With DFT-LDA, we obtain for tetragonal Ga1 O2 Sb1 Se1 in #99 (+1.5% biaxial strain in the (001) plane) a calculated band gap E_g of 0.4 eV.
Calculations on tetragonal Pd2 Si1 in #139 with SevenNet-0 (machine-learned potential) (remark: doubtful: it relaxed to a cell whose proportions differ from the given one's by over 8%) yield a mean atomic volume of 14 Å³/atom. In experiments on Pd2 Si1 (P-62m), the volume is 13.94 Å³/atom (diffraction).
With SCAN, we obtain for ZrIrCuIn in F-43m (remark: doubtful: it includes the strain energy of another functional's geometry) an enthalpy of formation of -0.6 eV/atom.
With DFT (PBEsol), we obtain for ScHfPt4Si2 in Amm2 a compression modulus of 209 GPa.
With SCAN, we obtain for Cd3SeTe2 in P-3m1 a DOS within ~0.2 eV of E_F of 0.313 states/eV per atom.
With DFT (PBEsol), we obtain for tetragonal As1 Bi1 La2 in #123 (at 2 GPa) a mean atomic volume of 31 Å³/atom.
Calculations on trigonal Be3 Cd3 Se1 Te5 in #156 with DFT (r2SCAN) yield a Debye temperature Θ_D from the average sound velocity of 218.5 K.
With mBEEF, we obtain for orthorhombic C2H3N in #36 (at 3 GPa) (remark: doubtful) a hole effective mass m_h* harmonically averaged over directions of 1.587 m_0.
Calculations on orthorhombic Ga1 O4 Ta1 in #65 with DFT-LDA yield an enthalpy of formation of -2.8 eV/atom.
With hybrid DFT (HSE06), we obtain for orthorhombic Ag1 Cu2 in #63 a DOS within ~0.2 eV of E_F of 0.245 states/eV per atom.
Calculations on Nb3MoAl2B2 in P3m1 with PET-OMat-S (machine-learned potential) yield a lowest optical phonon frequency at Γ (imaginary shown as negative) of 81.33 cm-1.
With hybrid DFT (HSE06), we obtain for Ti3Te4 in P63/m a DOS within ~0.4 eV of E_F of 0.435 states/eV per atom.
Calculations on tetragonal Pd3 W1 in #123 with hybrid DFT (HSE06) yield a calculated band gap E_g of 0.0 eV.
With rev-vdW-DF2, we obtain for NbSn4S8Se2 in C2/m a mean atomic volume of 23 Å³/atom.
With SCAN, we obtain for tetragonal Bi1 Cu2 In2 Sb1 in #115 (remark: doubtful: the k-mesh, or the interpolation on it, may be too coarse) a DOS within ~0.2 eV of E_F of 0.480 states/eV per atom.
With DFT (PBEsol), we obtain for L10 TiRh (-1% biaxial strain in the (001) plane) a DOS within ~0.2 eV of E_F of 1.188 states/eV per atom, a mean Fermi speed of 3.760 10⁵ m/s, an E_strained − E_unstrained of 2.845 meV per atom and a ⟨σ_∥⟩ (tension positive) of -3.120 GPa.
Calculations on Cu4ZnHgSn2Se6Te2 in Cm (-1.5% uniaxial strain along [010]) with DFT (r2SCAN) yield a cell length a of 11.79 angstrom, a unit cell dimension b of 8.167 angstrom, a unit-cell parameter c of 8.347 angstrom, a mass per unit volume of 6.143 g cm⁻³, an average distance from each atom to its closest neighbor of 2.475 angstrom and a shortest center-to-vertex distance in the Sn coordination polyhedron of 2.570 angstrom.
With DFT (r2SCAN), we obtain for orthorhombic Ni5 Pt1 Si6 in #25 a mean atomic volume of 12 Å³/atom.
With DFT (r2SCAN), we obtain for Mn3P in I-4 a DOS within ~0.4 eV of E_F of 0.582 states/eV per atom, a spin polarization near E_F of -19.60 % and a largest on-site spin moment of 3.426 Bohr magnetons.
Calculations on delafossite PdCoO2 in R-3m (+4.5% shear strain between [1-100] and [0001]) with hybrid DFT (HSE06) yield a calculated band gap E_g of 0.0 eV. Measurements on unstrained PdCoO2 (R-3m) find a band gap of 0 eV (a metal, no gap).
With OFR2, we obtain for trigonal Hf6 N1 O1 in #143 (remark: doubtful: it includes the strain energy of another functional's geometry) an enthalpy of formation of -1.3 eV/atom.
With B1WC, we obtain for monoclinic ordered Hg0.2Zn0.8Se0.2Te0.8 in #8 (at 4.5 GPa) a calculated E_g (direct) of 1.542 eV.
Calculations on Ni2AlIn in Pmma with r2SCAN+SOC yield a DOS within ~0.4 eV of E_F of 0.439 states/eV per atom.
With DFT (r2SCAN), we obtain for orthorhombic Bi2 O6 W1 in #41 (-2% biaxial strain in the (100) plane) a hole effective mass m_h* harmonically averaged over directions of 4.582 m_0, an E_strained − E_unstrained of 4.907 meV per atom and a ⟨σ_∥⟩ (tension positive) of -2.917 GPa.
Calculations on rhombohedral Ag1 I6 Mn1 Sn1 Tl1 in #146 with MACE-MPA-0 (machine-learned potential) yield an enthalpy of formation of -0.6 eV/atom.
Calculations on triclinic ordered AgGaS1.5Te0.25Se0.25 in #1 with PET-MAD-S 1.6 (machine-learned potential) yield a mean atomic volume of 23 Å³/atom.
Calculations on orthorhombic Ba1 O3 Sr3 in #46 with vdW-DF3-opt2 (remark: doubtful: it includes the strain energy of another functional's geometry) yield a ΔE vs. R3m order of 3.944 meV per atom.
With MACE-MPA-0 (machine-learned potential), we obtain for Au2Al3Zn in Pn-3m a compression modulus of 94 GPa.
With DFT (PBEsol), we obtain for tetragonal Co1 Ir9 Ru2 in #123 (+1.2% biaxial strain in the (001) plane) (remark: doubtful) a total magnetic moment per atom of 0.1 μB/atom.
With DFT (r2SCAN), we obtain for monoclinic Ag3 O4 Sb1 in #15 a mass per unit volume of 6.706 g cm⁻³, an average distance from each atom to its closest neighbor of 2.010 angstrom, a cell length a of 10.47 angstrom, a unit cell dimension b of 4.958 angstrom, a unit-cell parameter c of 10.72 angstrom and a cell angle beta (conventional cell) of 115.0 °.
Calculations on K3RhO4 in I4/mmm with DFT (PBEsol) yield a total magnetic moment per atom of 0.2 μB/atom.
With SevenNet-l3i5 (machine-learned potential), we obtain for tetragonal Nb1 P1 S2 Sr1 in #123 an elastic stiffness c44 of 9.92 GPa, a ν_VRH of 0.366, an aggregate compressional wave velocity V_P of 5.439 km s⁻¹, a polycrystalline transverse sound velocity of 2.502 km s⁻¹ and a Debye temperature Θ_D from the average sound velocity of 294.9 K.